| compound | space group | case | theory | remark | result | experiment |
|---|---|---|---|---|---|---|
| tetragonal SrHfO3 | I4/mcm | Br_O (6-fold site), 1 in 18 | DFT-LDA | - | calculated largest energy gap near the Fermi level 3.889 eV; calculated HOMO-LUMO gap 0.000 eV | undoped SrHfO3 (cubic perovskite, Pm-3m): band gap = 6.1 eV |
| rhombohedral Y6MoO12 | R-3 | La_Y, 5.56% La | DD-r²SCANH | doubtful: the cell may not be fully relaxed | calculated largest energy gap near the Fermi level 4.504 eV; calculated HOMO-LUMO gap 4.504 eV | - |
| monoclinic K2CdPbO4 | P2/m | Va_K^0 (site 2 of 2), 32-atom cell | r²SCAN | - | calculated largest energy gap near the Fermi level 1.105 eV; calculated HOMO-LUMO gap 0.000 eV | - |
| orthorhombic BaCaO2 | Pnma | Sc_Ba, 1 in 8 | r²SCAN+D3(BJ) | - | calculated largest energy gap near the Fermi level 3.003 eV; calculated HOMO-LUMO gap 0.182 eV | - |
| tetragonal YBiO2F2 | P-4m2 | Va_Y^0, 24-atom cell | HSE | - | calculated largest energy gap near the Fermi level 2.021 eV; calculated HOMO-LUMO gap 1.485 eV; total spin magnetic moment of the cell 1 Bohr magnetons; largest single-site spin moment (m_max) 0.218 Bohr magnetons | - |
| orthorhombic Li3ClI2 | Imm2 | Va_I^0, 30-atom cell | r²SCAN+rVV10 | - | calculated largest energy gap near the Fermi level 2.908 eV; calculated HOMO-LUMO gap 0.895 eV | - |
| monoclinic In2Si2O7 | C2/m | Rh_In, 1 in 8 | HSE | - | calculated largest energy gap near the Fermi level 3.874 eV; calculated HOMO-LUMO gap 3.874 eV | - |
| tetragonal BZrN2Cl | I-4m2 | - | r²SCAN | - | calculated largest energy gap near the Fermi level 2.978 eV; calculated HOMO-LUMO gap 2.978 eV | - |
| rhombohedral HfTeH2 | R3m | - | HSE | - | calculated largest energy gap near the Fermi level 0.815 eV; calculated HOMO-LUMO gap 0.815 eV | - |
| rhombohedral BiRhF6 | R-3 | Co_Rh, 1 in 4 | r²SCAN+rVV10 | doubtful: the run may have ended in a false, metastable or unconverged electronic or spin state | calculated largest energy gap near the Fermi level 0.976 eV; calculated HOMO-LUMO gap 0.000 eV | - |
| cubic Hg2Zn2OF6 | Fd-3m | - | HSE | - | calculated largest energy gap near the Fermi level 2.568 eV; calculated HOMO-LUMO gap 2.568 eV | - |
| KCrO2 | P63/mmc | neutral O vacancy, 32-atom cell | GGA-PBEsol | not the ground state | calculated largest energy gap near the Fermi level 0.781 eV; calculated HOMO-LUMO gap 0.781 eV | - |
| trigonal MgCdZn4S6 | P3m1 | H_i^0, 36-atom cell | r²SCAN | doubtful: the moment doesn't fit the electron count, so bands are partly filled on this k-mesh | calculated largest energy gap near the Fermi level 1.987 eV; calculated HOMO-LUMO gap 0.000 eV | - |
| orthorhombic NiB4O7 | Cmcm | Ge_B (site 2 of 2), 12.5% Ge | PBE0-1/3 | doubtful | calculated largest energy gap near the Fermi level 2.245 eV; calculated HOMO-LUMO gap 2.245 eV | - |
| CaCdPH | P63mc | neutral H vacancy, 32-atom cell | PBEsol+D3 | doubtful: a missing or small moment may come from starting with too little spin, or none | calculated largest energy gap near the Fermi level 0.574 eV; calculated HOMO-LUMO gap 0.000 eV | - |
| bixbyite In2O3 | - | Mn_In (site 1 of 2), 1 in 16 | HSE | doubtful | calculated largest energy gap near the Fermi level 1.787 eV | undoped In2O3 (Ia-3): band gap = 2.95 eV (ceramic, diffuse reflectance) |